DFT results

Ba₂MgCrO₆ [Fm-3m] was studied in OFR2 (remark: doubtful: it includes the strain energy of another functional's geometry), where its formation energy equals -2.49 eV per atom. CoCuAg8 [Cmmm] (on the lattice of CoCuPt8) was studied in r2SCAN (remark: without LO-TO splitting), where its highest phonon wavenumber at q = 0 (without LO–TO splitting) equals 247 cm⁻¹. ordered MgS₀.₂Se₀.₂Te₀.₆ [R3m] was studied in PET-MAD-S 1.6 (machine-learned potential), where its polycrystalline shear modulus in the Voigt-Reuss-Hill approximation equals 15.41 GPa, its VRH-averaged elastic modulus E equals 41.04 GPa, its c11 equals 64.99 GPa, its c12 equals 28.51 GPa, its c13 equals 26.47 GPa and its c33 equals 72.76 GPa. Within TM, B2 MnPd [Pm-3m] (+1.2% biaxial strain in the (001) plane) (remark: not the ground state) is found to have a volume per atom of 14.6 Å³/atom. In the lab, unstrained MnPd (Pm-3m) shows a volume of 15.63 Å³/atom (diffraction). Within r2SCAN, MgPd2Ag3 [P6/mmm] is found to have a calculated bandgap energy of 0.00 eV. LiTaOsSi [F-43m] was studied in PBEsol on HSE06 bands + spin-orbit coupling, where its electron mobility averaged over all directions at 300 K equals 413.3 cm2/V·s and its directionally averaged hole mobility at 300 K equals 180.7 cm2/V·s. Within r2SCAN+rVV10, Zn₈Al [I4/mmm] is found to have a volume per atom of 14.4 Å³/atom. Within PBEsol+DMFT, HfIrPtNi [Pmmm] is found to have a calculated bandgap energy of 0.00 eV. ZrTe₂ [R-3m] (+2.4% uniaxial deformation along [11-20], cell otherwise fixed) was studied in HSEsol+SOC, where its density of electronic states g(E) within roughly 0.2 eV on either side of the Fermi level equals 0.165 states/eV per atom and its Fermi velocity averaged over the Fermi surface equals 4.522 10⁵ m/s. Within PBEsol, B₂NP [P-4m2] is found to have a polycrystalline shear modulus in the Voigt-Reuss-Hill approximation of 214.9 GPa, a VRH-averaged elastic modulus E of 492.6 GPa, a c11 of 516.6 GPa, a c12 of 39.50 GPa and a c13 of 118.7 GPa. Na₂Li₂BaP₂ [R-3m] was studied in WC (remark: without LO-TO splitting), where its highest phonon wavenumber at q = 0 (without LO–TO splitting) equals 372 cm⁻¹. KCo₂As₂ [I4/mmm] was studied in HSE06, where its volume per atom equals 18.9 Å³/atom. Within PBEsol, Cs2AgBiBr6 [Fm-3m] (at 4 GPa) is found to have a lowest optical phonon frequency at Γ (imaginary shown as negative) of -30.36 cm⁻¹. Within PBEsol, Zr₂Fe₂Sn [Cmmm] is found to have a speed of sound (longitudinal, polycrystalline) of 4.954 km s⁻¹, a polycrystalline shear wave velocity of 2.478 km s⁻¹ and a Θ_D (elastic) of 320.0 K. Within r2SCAN, Fe₂Co [P-3m1] (+3% (0001) biaxial strain) is found to have a unit-cell edge length a of 4.129 Å, a unit cell dimension c of 4.861 Å, a theoretical density of 7.895 g/cc, a mean nearest-neighbour (NN) spacing of 2.429 Å, a minimum first-shell distance around Fe of 2.429 Å and a first-shell Fe bond distance (max.) of 2.521 Å. Within r2SCAN, Nb₄Au [C2/m] is found to have a lowest optical phonon frequency at Γ (imaginary shown as negative) of 60.17 cm⁻¹. monoclinic Cu₂GeS₃ (uniaxial [001] strain of -0.8%) was studied in optB88-vdW, where its calculated minimum vertical band gap equals 0.209 eV. Experimentally, unstrained Cu2GeS3 (Cc) has a band gap of 1.59 eV (exciton photoluminescence). ZrPd5 [Cmmm] was studied in r2SCAN, where its calculated bandgap energy equals 0.00 eV. Within PBEsol, ordered Sc₂Se₂.₅S₀.₅ [Fdd2] (remark: doubtful) is found to have a m_e* of 0.36 m_0. NiAl₂ [Fm-3m] was studied in r2SCAN+rVV10, where its volume per atom equals 14.9 Å³/atom. Ga₂AlSbAs₂ [Cm] was studied in r2SCAN, where its theoretical density equals 4.899 g/cc, its mean nearest-neighbour (NN) spacing equals 2.487 Å, its unit-cell edge length a equals 13.66 Å, its cell length b equals 4.122 Å, its unit cell dimension c equals 5.825 Å and its lattice parameter β (conventional cell) equals 115.2 deg. Ta₃Pd₂ [I4/mmm] was studied in PBEsol, where its c33 equals 288.0 GPa, its c44 equals 109.5 GPa, its Drude ħω_p (rms average over x, y and z) equals 5.119 eV, its in-plane Drude plasma frequency equals 5.701 eV, its Drude plasma energy ħω_p along the c axis equals 3.690 eV and its directionally averaged resistivity–mean free path product equals 9.503 10⁻¹⁶ Ω m². Within PBEsol, Na₂AcYSe₄ [P2/m] is found to have a volume per atom of 27.3 Å³/atom. W₁₀AgAu [C2/m] was studied in r2SCAN-L, where its density of electronic states g(E) within roughly 0.4 eV on either side of the Fermi level equals 0.665 states/eV per atom.